Computed values

minrecordite (CaZnC2O6) was studied in B3LYP, where its calculated E_g^dir equals 7.288 eV.
A two-dimensional structure of CdTiCl6 (biaxial in-plane strain ε = +0.8%) was studied in PBEsol, where its mean distance to the closest neighbouring atom equals 2.379 Å, its z_max − z_min of the atomic positions equals 2.770 Å, its smallest first-neighbour distance of cadmium equals 2.608 Å and its distance from Cd to its farthest first-shell neighbor equals 2.608 Å.
A two-dimensional structure of MoReS4 was studied in PBEsol, where its heat of formation equals -0.67 eV atom⁻¹.
BiNbO4 in Cmmm, #65 was studied in PBEsol (remark: without LO-TO splitting), where its top zone-centre optical mode equals 733 cm^-1. Measurements on BiNbO4 (Pnna) find a highest zone-centre phonon of 894 cm⁻¹ (powder, Raman scattering at room temperature).
SnS2 in P42/mnm, #136 was studied in SCAN, where its atomic volume equals 23.4 A^3/atom.
HfWO4 in P4/mmm was studied in BLYP, where its lowest ω_opt(Γ) (< 0 if imaginary) equals -124.9 cm^-1.
A sheet of SnPtS4 was studied in PBEsol, where its heat of formation equals -0.45 eV atom⁻¹.
In4GaAlN6 in P3m1, #156 was studied in LDA, where its electron effective mass m* equals 0.06 m₀.
ZnSiO3 in C2/m, #12 was studied in PBE (remark: without LO-TO splitting), where its top zone-centre optical mode equals 884 cm^-1.
Within HSE06@PBE, K2PtC2 in P-3m1, #164 is found to have a calculated band-gap energy of 1.68 eV.
PbHfO2S in P4/mmm, #123 (under an applied pressure of 9 GPa) was studied in PBE, where its atomic volume equals 16.5 A^3/atom.
Within LDA, Pb2GeSe3 in P-3m1, #164 ([0001]–[1-100] shear strain: +1.2%) is found to have a total energy per atom referenced to zero strain of 0.656 meV/atom and a shear stress of 0.700 GPa.